DFT results

Compound  Symmetry  System  measured  Theory  Remark  Result
Rb3K3Cd6AsP5  P31m  -  -  DFT-HSE06  -  mean electron mass 0.09 electron masses
magnesium silicon nitride (MgSiN2)  Cm  lattice parameters set to MgGeN2 values  unstrained MgSiN2 (Pna21): band gap 5.6 eV (X-ray emission and absorption)  DD-r2SCANH  -  calculated band gap 4.2 eV
In3AlP4  R-3m  uniaxial strain ε = +3% along [0001]  In3AlP4 (alloy, P63mc): band gap 2.05 eV (nanostructure, 300 K, cathodoluminescence)  DFT-HSE06  -  calculated band gap 0.0 eV
Ti2GaC  R3m  -  -  DFT-HSE06  -  bulk modulus 154 GPa
MoTiSe2Te2  P3m1  1.5 GPa  -  rev-vdW-DF2  -  volume 23 Å³ per atom
AgSn2Sb  R-3m  (0001) in-plane biaxial strain of -0.5%  -  DFT-PBEsol  -  density of states within about 0.2 eV of the Fermi level 0.427 states/eV per atom; mean Fermi velocity 9.534 10⁵ m/s; energy relative to the unstrained cell 0.144 meV/atom; mean in-plane stress, positive in tension -0.162 GPa
copper(I) tetracyanoborate (CuBC4N4)  P-43m  -  -  DFT-PBEsol  -  volume 16 Å³ per atom
C6H6Cl6FeO9Ru2  P-1  1.5 GPa  -  r2SCAN+rVV10  -  calculated band gap 1.2 eV
PtFeCo6  Cmmm  -  -  PET-OMat-S (machine-learned potential)  -  energy of formation 0.0 eV per atom
SrNiSn2Ge  I4mm  -  -  HISS  -  lowest optical phonon at the zone centre (negative if imaginary) 86.48 cm⁻¹
SiSSe  P2_1/c  uniaxial strain ε = -1% along [001]  -  DFT (LDA)  doubtful  mean electron mass 0.61 electron masses
Pb3CdSe4  I4/mmm  4 GPa  -  WC  -  volume 26 Å³ per atom
GaAl4N2As3  I-4m2  at 3 GPa  -  DFT-r2SCAN  -  change in volume -2.695 %
CsRbLa2O4  P-6m2  -  -  DFT (LDA)  -  calculated smallest direct gap 3.045 eV
LiNbRhTl  F-43m  -  -  sX-LDA  -  mean electron mass 2.02 electron masses
Ba2SnTiO6  Fm-3m  -  -  rigid-ion Morse (force field)  -  volume 13 Å³ per atom
Cd5SnSTeSe4  Cm  lattice parameters set to Pb5SnSTeSe4 values  -  GW (G0W0 from r2SCAN)  -  calculated band gap 1.4 eV
In3AlP3As  Cm  (010) biaxial strain, ε∥ = +2.4%, ε⊥ = 0  -  CHGNet 0.3.0+D3(BJ) (machine-learned potential)  -  energy relative to the unstrained cell 9.789 meV/atom; mean in-plane stress, positive in tension 2.478 GPa
TiCo  Pm-3m  uniaxial strain ε = -2.4% along [111]  -  DFT-PBEsol  -  density of states within about 0.2 eV of the Fermi level 1.189 states/eV per atom; mean Fermi velocity 3.218 10⁵ m/s; spin polarisation near the Fermi level 6.11 %; magnetocrystalline anisotropy (positive for an easy axis) 0.001 meV/atom; magnetocrystalline anisotropy per volume (positive for an easy axis) 0.017 MJ/m³; orbital moment of the most magnetic element 0.024 μB
Ti2CrGa2  P4/mbm  -  -  PBEsol+SOC  -  net moment 0.3 μB per atom
MgBeZn2Te4  P3m1  -  -  PET-MAD-S 1.6 (machine-learned potential)  -  energy of formation -0.6 eV per atom
AlAgF6  R-3  uniaxial strain ε = -1% along [0001]  -  DFT-r2SCAN  doubtful  energy relative to the unstrained cell 0.359 meV/atom
LiSr2AuO4  P4/mmm  (001) biaxial strain, ε∥ = +2%, ε⊥ = 0  -  TASK  -  mean electron mass 1.43 electron masses
LiAlSiS4  I-4  -  -  PET-OMAD-S (machine-learned potential)  -  volume 21 Å³ per atom